Calculated properties

Within RPBE, monoclinic Mg$_{3}$Zn$_{3}$S$_{4}$Se$_{2}$ [Cm, #8] (on the lattice of Mg3Cd3S4Se2) is found to have a computed band gap of 1.21 eV.
rhombohedral Ga$_{2}$Al$_{2}$AsSb$_{3}$ [R3m, #160] (-1% biaxial strain in the (0001) plane) was studied in GGA-PBEsol, where its computed band gap equals 0.00 eV.
trigonal Al$_{8}$Te$_{2}$Se$_{3}$S$_{3}$ [P3m1, #156] was studied in HSEsol, where its computed band gap equals 1.09 eV.
Within HSE, monoclinic Hf$_{2}$TiGeO$_{8}$ [P2/m, #10] (on the lattice of Hf2SnGeO8) is found to have a computed band gap of 3.59 eV.
Within HSE06@PBE, orthorhombic Sr$_{2}$OBr$_{2}$ [Cmmm, #65] (on the lattice of Sr2OCl2) is found to have a computed band gap of 4.65 eV.
Cd4HgZnTe6 [Cm] (at 4 GPa) was studied in DFT-LDA, where its computed band gap equals 0.35 eV.
In experiments on In2S3 (γ, P-3m1), the optical gap is 1.44 eV (300 K, Sb-doped, absorption). Within HSE06@PBE, gamma-In$_{2}$S$_{3}$ (+2% biaxial strain in the (0001) plane) is found to have a computed band gap of 1.17 eV.
Experimentally, unstrained ZrO2 (P21/c) has a band gap of 5.5 eV. rutile-type ZrO$_{2}$ (-0.75% biaxial strain in the (001) plane) was studied in GGA-PBEsol, where its computed band gap equals 3.60 eV.
trigonal ordered Mg$_{0.25}$Zn$_{0.75}$Se [P3m1, #156] (on the lattice of MgZn3S4) was studied in HSE06@PBE, where its computed band gap equals 3.02 eV.
In2GaTe3 [P-3m1] was studied in GGA-PBEsol, where its computed band gap equals 0.00 eV.
In experiments on unstrained CuNbO3 (monoclinic, C2/m), the band gap is 2.0 eV. rhombohedral CuNbO$_{3}$ [R$\bar{3}$c, #167] (+2% biaxial strain in the (0001) plane, other dimensions held) was studied in LDA+SOC, where its computed band gap equals 0.30 eV.
Within r2SCAN+rVV10, monoclinic Al$_{6}$N$_{3}$PAs$_{2}$ [Cm, #8] (-3% uniaxial strain along [001]) is found to have a computed band gap of 0.47 eV.
hexagonal BaTl$_{2}$ [P6$_{3}$/mmc, #194] (+1.5% biaxial strain in the (0001) plane) was studied in GGA-PBE, where its computed band gap equals 0.00 eV.
In the lab, unstrained EuMg2Bi2 (P-3m1) shows a band gap of 0.3 eV (powder, thermal gap from Arrhenius fit of intrinsic resistivity). Within r²SCAN, EuMg2Bi2 [P-3m1] (+2.4% biaxial strain in the (0001) plane) is found to have a computed band gap of 0.00 eV.
HfPtSi [F-43m] was studied in GGA-PBE, where its computed band gap equals 1.32 eV.
Within DFT-LDA, tetragonal Sc$_{6}$GaC$_{2}$Bi [P4/mmm, #123] is found to have a computed band gap of 0.00 eV.